eldfellite-type NaV(SO4)2: theory against experiment

Volume
- expt.: 12.30 Å³/atom (293 K, diffraction)
- calculated, r²SCAN+U: 12.33 Å³/atom